Calculated properties

Q: What does PBE+rVV10L give for KMgScN2 in P-4m2 (under uniaxial strain of +2.4% in the [001] direction, other dimensions fixed)?
A: The theoretical Eg (direct) is 2.192 eV.

Q: What does DFT-PBEsol give for Sb2Sn2O7 in Fd-3m?
A: The harmonic average of the effective mass of holes over crystal directions is 2.502 m0.

Q: What does GFN1-xTB (tight binding) give for ordered Si2.5Ge0.5N4 in Pm (-2.4% uniaxial deformation along [010])?
A: The CBM effective mass is 0.88 m0.

Task: estimate the DFT-PBE result for ScGa2AlO6 in R3.
Answer: harmonic average of the effective mass of holes over crystal directions 2.117 m0

Task: estimate the HSE06@PBE result for ordered AlIn0.5Ga0.5Se3 in R3.
Answer: theoretical Eg 1.13 eV

Task: estimate the DFT-PBEsol result for Sr2PtTeO6 in I4/m (remark: doubtful: the gap is so narrow that the bands may be inverted).
Answer: harmonic average of the effective mass of holes over crystal directions 0.053 m0

Q: What does SevenNet-l3i5 (machine-learned potential) give for 6H-silicon carbide ((0001)-plane biaxial strain: +1.5%)?
A: The atomic volume is 10.8 Å3/atom.
In experiments on unstrained SiC (6-layer polytype, P63mc), the volume is 10.36 Å³/atom (diffraction).

Task: estimate the vdW-DF-cx result for CsNbS3 in Pm-3m.
Answer: density of states within about 0.2 eV of the Fermi energy 0.414 states/eV per atom

Task: estimate the DFT-r2SCAN result for NbVO5 in Cm (+4.5% shear, axes [010] and [100]) (remark: doubtful).
Answer: harmonic average of the effective mass of holes over crystal directions 2.000 m0

Q: What does rVV10 give for Cu3GeO4 in Cm?
A: The E_form is -0.71 eV atom⁻¹.

Q: What does DFT-PBE give for a 2D sheet of LiScCl4?
A: The nearest-neighbor distance averaged over all atoms is 2.496 Å, the thickness d from the bottommost to the topmost atom is 2.893 Å, the cell parameter a is 3.715 Å, the b is 6.466 Å and the mean Sc-site bond distance (CN = 6) is 2.512 Å.

Task: estimate the DFT-PBEsol result for KCr3O8 in C2/m (-2% uniaxial deformation along [001]).
Answer: magnetization M 0.25 μ_B/atom

Q: What does DFT-PBEsol give for SrFeOTe in Cmcm?
A: The density of states within about 0.2 eV of the Fermi energy is 0.639 states/eV per atom, the electron spin polarization in an energy window around EF is -56.92 % and the maximum atom-resolved spin moment is 2.418 μ_B.

Q: What does DFT-PBEsol give for CdSnSbBi in R3m (+1.5% biaxial strain parallel to (0001), zero out-of-plane strain)?
A: The density of states within about 0.2 eV of the Fermi energy is 0.191 states/eV per atom, the strain energy is 4.683 meV per atom and the average in-plane stress (tensile positive) is 1.442 GPa.

Task: estimate the DFT-PBE result for PtWS4 in P2/m (remark: doubtful: it includes the strain energy of another functional's geometry).
Answer: E_form -0.29 eV atom⁻¹

Task: estimate the PBE+D3(BJ) result for InBPSb in R3m.
Answer: theoretical Eg 0.49 eV

Task: estimate the HSE06@PBE result for K2ClBr in R-3m.
Answer: theoretical Eg (direct) 5.589 eV

Task: estimate the DFT-PBE result for ZrTaNbN3 in Imm2 (+1% uniaxial deformation along [100]).
Answer: distance from niobium to the furthest atom in its first coordination sphere 2.322 Å and mean strain normal to the load axis -0.302 %

Task: estimate the DFT-PBE result for a sheet of TaSe2 (on the lattice of MoSe2).
Answer: nearest-neighbor distance averaged over all atoms 2.581 Å, thickness d from the bottommost to the topmost atom 3.460 Å and mean Ta-site bond distance (CN = 6) 2.581 Å

Q: What does HSE06@PBE give for B1 sodium chloride (under 4 GPa pressure)?
A: The theoretical Eg is 7.03 eV.
Experiment gives NaCl (NaCl type, Fm-3m) at ambient pressure a band gap of 8.5 eV.

Q: What does WC give for K2TaBiO6 in P4/mmm (at 4 GPa)?
A: The atomic volume is 13.6 Å3/atom.

Task: estimate the DFT-PBEsol result for Ca2AlBiO6 in Fm-3m.
Answer: E_form -2.26 eV atom⁻¹

Q: What does DFT-r2SCAN give for ordered ScIn0.5Ga0.5Se3 in R3 ((0001)-plane biaxial strain: +2%)?
A: The cell parameter a is 6.903 Å, the c-axis length is 17.95 Å, the mass density is 5.030 g cm⁻³, the nearest-neighbor distance averaged over all atoms is 2.638 Å, the minimum distance from In to its nearest neighbors is 2.685 Å and the distance from indium to the furthest atom in its first coordination sphere is 2.940 Å.

Q: What does DFT-PBEsol give for CaLa3As3S in P-6m2?
A: The harmonic average of the effective mass of holes over crystal directions is 0.326 m0.